Calculated properties

Q: What does PBE give for PdNi$_3$Ge$_2$Si$_2$ (space group Pm)?
A: The lattice constant a is 5.400 Å, the lattice constant b is 3.444 Å, the lattice constant c is 5.906 Å, the density is 7.315 g/cm³, the mean distance to the nearest neighbour is 2.350 Å and the β of the conventional cell is 90.46 °.

Q: What does PBE give for Mg$_2$Co$_3$Ga$_9$ (space group Cmcm)?
A: The lattice constant a is 12.49 Å, the lattice constant b is 7.254 Å and the lattice constant c is 9.498 Å.

When unstrained SrNi2As2 (ThCr2Si2-type collapsed tetragonal, I4/mmm) is measured, a = 4.148, c = 10.231 Å (single crystal, 300 K, single-crystal XRD).
Task: estimate the PBE result for SrNi2As2 (space group I4/mmm) (+2% biaxial strain in the (001) plane).
Answer: lattice constant a 4.238 Å, lattice constant c 10.25 Å, density 6.402 g/cm³, mean distance to the nearest neighbour 2.582 Å, shortest distance from Sr to its first shell of neighbours 3.325 Å and longest distance from Sr to its first shell of neighbours 4.238 Å

Q: What does PBE give for Lu$_5$NiPb$_3$ (space group P6$_3$/mcm)?
A: The lattice constant a is 9.003 Å and the lattice constant c is 6.532 Å.

Task: estimate the PBEsol result for Hf$_2$ZrTiO$_8$ (space group I$\bar{4}$2m).
Answer: lattice constant a 4.996 Å, lattice constant c 10.34 Å, density 8.034 g/cm³ and mean distance to the nearest neighbour 1.972 Å

Task: estimate the PBEsol result for Ge$_5$Sn (space group I$\bar{4}$m2) (uniaxial [001] strain of -0.75%).
Answer: lattice constant a 4.128 Å, lattice constant c 17.39 Å, density 5.398 g/cm³, mean distance to the nearest neighbour 2.503 Å, shortest distance from Sn to its first shell of neighbours 2.602 Å and longest distance from Sn to its first shell of neighbours 2.602 Å

Q: What does r2SCAN give for TaWMo$_2$P$_4$ (space group Amm2) (under biaxial strain of -1% in the (001) plane)?
A: The lattice constant a is 3.220 Å, the lattice constant b is 6.373 Å, the lattice constant c is 11.39 Å, the density is 9.673 g/cm³, the mean distance to the nearest neighbour is 2.452 Å and the shortest distance from P to its first shell of neighbours is 2.444 Å.

Experimentally, MgCl2 (R-3m) has a = 3.641 Å (CdCl2 type) and a density of 2.325 g/cm³ (hexagonal, observed).
Q: What does PBE+D3(BJ) give for α-MgCl2 (space group R-3m)?
A: The lattice constant a is 3.617 Å, the lattice constant c is 17.57 Å, the density is 2.382 g/cm³, the mean distance to the nearest neighbour is 2.501 Å and the shortest distance from Mg to another atom is 2.501 Å.

Experiment gives V3O5 (Magnéli phase, P2/c) a density of 4.76 g/cm³.
Q: What does PBEsol give for high-temperature V3O5 (space group C2/c)?
A: The lattice constant a is 9.976 Å, the lattice constant b is 4.916 Å, the lattice constant c is 7.023 Å, the density is 4.851 g/cm³, the mean distance to the nearest neighbour is 1.903 Å and the β of the conventional cell is 112.2 °.

Q: What does PBE give for BaLa2V5 (space group P63/mmc)?
A: The lattice constant a is 5.553 Å and the lattice constant c is 14.71 Å.

Task: estimate the r2SCAN result for InBSb$_2$ (space group P$\bar{4}$m2) (uniaxial [001] strain of -1.5%).
Answer: lattice constant a 4.116 Å, lattice constant c 6.098 Å, density 5.934 g/cm³, mean distance to the nearest neighbour 2.483 Å, shortest distance from B to its first shell of neighbours 2.393 Å and longest distance from B to its first shell of neighbours 2.393 Å

Q: What does PBE+D3(BJ) give for TaWMo$_2$Se$_8$ (space group P$\bar{6}$m2) (under biaxial strain of -1.5% in the (11$\bar{2}$0) plane)?
A: The lattice constant a is 3.284 Å, the lattice constant c is 25.01 Å, the density is 8.364 g/cm³, the mean distance to the nearest neighbour is 2.533 Å, the shortest distance from W to its first shell of neighbours is 2.529 Å and the longest distance from W to its first shell of neighbours is 2.541 Å.

Experiment gives unstrained HfO2 (tetragonal, P42/nmc) a density of 10.1 g/cm³.
Task: estimate the PBE result for cotunnite HfO$_2$ (space group Pnma) (under biaxial strain of +2% in the (010) plane).
Answer: lattice constant a 5.664 Å, lattice constant b 3.280 Å, lattice constant c 6.634 Å, density 11.34 g/cm³, mean distance to the nearest neighbour 2.159 Å and shortest distance from Hf to its first shell of neighbours 2.141 Å

Q: What does PBE+U give for CoNiZnF$_6$ (space group P4$_2$nm)?
A: The lattice constant a is 4.752 Å and the lattice constant c is 9.503 Å.

Q: What does PBEsol give for CrFeCo4Ge2 (space group R-3m) (+1% biaxial strain in the (0001) plane)?
A: The lattice constant a is 4.046 Å, the lattice constant c is 19.48 Å, the density is 8.818 g/cm³, the mean distance to the nearest neighbour is 2.425 Å, the shortest distance from Ge to its first shell of neighbours is 2.426 Å and the longest distance from Ge to its first shell of neighbours is 2.872 Å.

Task: estimate the PBE result for ZrTa2N3 (space group C2/m).
Answer: lattice constant a 13.79 Å, lattice constant b 3.168 Å, lattice constant c 6.316 Å, density 12.24 g/cm³, mean distance to the nearest neighbour 2.202 Å and β of the conventional cell 103.2 °

When unstrained GaSe (hexagonal, P63/mmc) is measured, the density is 5.03 g/cm³.
Task: estimate the r2SCAN result for GaSe (space group I4/mcm) (uniaxial [110] strain of -1.2%).
Answer: lattice constant a 7.759 Å, lattice constant c 6.277 Å, density 5.228 g/cm³, mean distance to the nearest neighbour 2.606 Å, shortest distance from Ga to its first shell of neighbours 2.426 Å and longest distance from Ga to its first shell of neighbours 3.296 Å

Task: estimate the PBE result for Sr2TiNbO6 (space group P4/mmm) (-3% biaxial strain in the (001) plane).
Answer: lattice constant a 3.886 Å, lattice constant c 8.155 Å, density 5.555 g/cm³, mean distance to the nearest neighbour 2.116 Å, shortest distance from Ti to its first shell of neighbours 1.943 Å and longest distance from Ti to its first shell of neighbours 2.029 Å

Task: estimate the PBE+D3(BJ) result for In$_2$Ga$_2$SSe$_3$ (space group P3m1) (under biaxial strain of +2.4% in the (0001) plane).
Answer: lattice constant a 3.943 Å, lattice constant c 16.02 Å, density 4.913 g/cm³, mean distance to the nearest neighbour 2.556 Å, shortest distance from S to its first shell of neighbours 2.451 Å and longest distance from S to its first shell of neighbours 2.451 Å

Q: What does PBEsol give for GeSiO$_4$ (space group P2$_1$/c) (uniaxial [010] strain of +0.5%)?
A: The lattice constant a is 5.111 Å, the lattice constant b is 4.344 Å, the lattice constant c is 5.110 Å, the density is 5.277 g/cm³, the mean distance to the nearest neighbour is 1.787 Å and the shortest distance from Ge to its first shell of neighbours is 1.863 Å.

Q: What does PBE give for MgPb$_4$SSe$_4$ (space group I4mm) (under biaxial strain of +2.4% in the (110) plane)?
A: The lattice constant a is 4.355 Å, the lattice constant c is 30.91 Å, the density is 6.807 g/cm³, the mean distance to the nearest neighbour is 2.849 Å, the shortest distance from Pb to its first shell of neighbours is 2.845 Å and the longest distance from Pb to its first shell of neighbours is 3.682 Å.

Q: What does PBE give for MnCoSb$_2$As$_2$ (space group Pm) (at p = 16 GPa)?
A: The lattice constant a is 5.432 Å, the lattice constant b is 2.943 Å, the lattice constant c is 6.077 Å, the density is 8.670 g/cm³, the mean distance to the nearest neighbour is 2.374 Å and the shortest distance from Mn to its first shell of neighbours is 2.320 Å.

Q: What does PBE give for FePb$_2$TaO$_6$ (space group Fm$\bar{3}$m) (remark: not the ground state)?
A: The lattice constant a is 8.077 Å, the density is 9.418 g/cm³, the mean distance to the nearest neighbour is 2.176 Å, the shortest distance from O to its first shell of neighbours is 2.001 Å and the longest distance from O to its first shell of neighbours is 2.037 Å.

Task: estimate the PBE+U result for Eu$_2$Fe$_{15}$Al$_2$C$_3$ (space group R$\bar{3}$m).
Answer: lattice constant a 8.744 Å and lattice constant c 12.55 Å

Q: What does PBE give for Li$_2$TaNbS$_6$ (space group R3) (under biaxial strain of -2% in the (0001) plane)?
A: The lattice constant a is 6.193 Å, the lattice constant c is 17.18 Å, the density is 4.191 g/cm³, the mean distance to the nearest neighbour is 2.360 Å, the shortest distance from Nb to its first shell of neighbours is 2.324 Å and the longest distance from Nb to its first shell of neighbours is 2.622 Å.

Q: What does r2SCAN give for TaWCr$_2$P$_4$ (space group Amm2) (at p = 6 GPa)?
A: The lattice constant a is 3.129 Å, the lattice constant b is 6.232 Å, the lattice constant c is 10.94 Å, the density is 9.227 g/cm³, the mean distance to the nearest neighbour is 2.355 Å and the shortest distance from Cr to its first shell of neighbours is 2.316 Å.

Task: estimate the PBEsol result for an atomically thin sheet of PbO (+0.5% uniaxial strain along the shortest lattice vector).
Answer: lattice constant a 4.740 Å, lattice constant b 5.516 Å, mean distance to the nearest neighbour 2.228 Å, height between the outermost atoms 2.709 Å, shortest distance from O to its first shell of neighbours 2.228 Å and longest distance from O to its first shell of neighbours 2.471 Å

Q: What does PBE give for RuPb$_2$TaO$_6$ (space group Fm$\bar{3}$m) (under biaxial strain of -1% in the (111) plane)?
A: The lattice constant a is 8.048 Å, the density is 10.10 g/cm³, the mean distance to the nearest neighbour is 2.165 Å, the shortest distance from Pb to its first shell of neighbours is 2.824 Å, the longest distance from Pb to its first shell of neighbours is 2.890 Å and the strain normal to the (111) plane is 1.257 %.

When Mn2Sb (P4/nmm) is measured, a = 4.088 Å (tetragonal) and the density is 7 g/cm³.
Q: What does PBE give for tetragonal Mn$_2$Sb (space group P4/nmm)?
A: The lattice constant a is 3.910 Å, the lattice constant c is 13.06 Å, the density is 7.703 g/cm³ and the mean distance to the nearest neighbour is 2.691 Å.

In experiments on unstrained YNbO4 (β-fergusonite, C2/c), the density is 5.57 g/cm³ (calculated from cell).
Task: estimate the PBE result for YNbO$_4$ (space group P2/c) (under biaxial strain of -0.75% in the (010) plane).
Answer: lattice constant a 5.097 Å, lattice constant b 5.531 Å, lattice constant c 5.302 Å, density 5.492 g/cm³, mean distance to the nearest neighbour 1.974 Å and shortest distance from O to its first shell of neighbours 1.865 Å

Task: estimate the PBE result for Tb$_2$Fe$_{15}$Ga$_2$C$_3$ (space group R$\bar{3}$m).
Answer: lattice constant a 8.669 Å and lattice constant c 12.57 Å

Experiment gives Ti3Sb (Pm-3n) a = 5.219 Å (Cr3Si type (A15)).
Task: estimate the PBE result for Ti3Sb (space group Pm-3n).
Answer: lattice constant a 5.219 Å, density 6.198 g/cm³ and mean distance to the nearest neighbour 2.687 Å